Formula	Symmetry	Case	Method	Result	lab value
Mg6IrAg2	P-3m1	-	r2SCAN	density 5.586 g/cm³; mean distance to the nearest neighbour 2.735 Å; lattice constant a 4.664 Å; lattice constant c 8.736 Å; mean distance from the Ag site to its 14 nearest neighbours 3.053 Å	-
CdHe2TiF6	Fm-3m	-	DSH	calculated smallest direct gap 10.94 eV	-
Sc2YN3 (scandium yttrium nitride)	Immm	-	LDA	calculated band gap 0.0 eV	-
SrIrO6I	P312	-	SevenNet-l3i5 (machine-learned potential)	shear modulus (Hill average) 31.23 GPa; Young's modulus (Hill average) 83.35 GPa; elastic constant C11 156.4 GPa; elastic constant C12 95.51 GPa; elastic constant C13 55.07 GPa; elastic constant C33 87.90 GPa	-
γ-Si3N4	Fd-3m	+1.6% uniaxial strain along [001]	PET-OMAD-S (machine-learned potential)	mean lattice thermal conductivity at 300 K 106.0 W/(m K); lattice thermal conductivity across the c axis at 300 K 107.2 W/(m K); lattice thermal conductivity along the c axis at 300 K 103.5 W/(m K); mean lattice thermal conductivity at 300 K with a single isotope of each element 109.1 W/(m K)	unstrained Si3N4 (P63/m): thermal conductivity 69 W/(m K) (in the basal plane, 300 K); unstrained Si3N4 (phase not stated): thermal conductivity 0.19 W/(cm K) (300 K); unstrained Si3N4 (β, P63/m): thermal conductivity 180 W/(m K) (single crystal, along c, single grain within a sintered ceramic, thermoreflectance microscopy)
Ag-Au-Sn compound AgAuSn	I4mm	-	PBEsol	lowest optical phonon at the zone centre (negative if imaginary) 80.82 cm⁻¹	-
KMgAgTe2 (potassium magnesium silver telluride)	I-4m2	-	evGW@r2SCAN	calculated band gap 2.8 eV	-
Zr-Au-In compound ZrAuIn	F-43m	in the unit cell of TiAuIn	MN12-SX	calculated smallest direct gap 1.164 eV	-
KAlS2	P-4m2	-	HSE06	calculated smallest direct gap 3.230 eV	-
Nb-W-Mo compound Nb2W3Mo4	P-3m1	(0001) in-plane biaxial strain of +1%	r2SCAN	lattice constant a 4.536 Å; lattice constant c 8.250 Å; density 12.66 g/cm³; mean distance to the nearest neighbour 2.722 Å; shortest distance from W to its first shell of neighbours 2.712 Å; longest distance from W to its first shell of neighbours 3.197 Å	-
WTiS2Se2	P-6m2	-	GFN1-xTB (tight binding)	volume 18 Å³ per atom	-
CaZnO2	I41/amd	-	PBEsol	mean electron effective mass 0.33 electron masses	-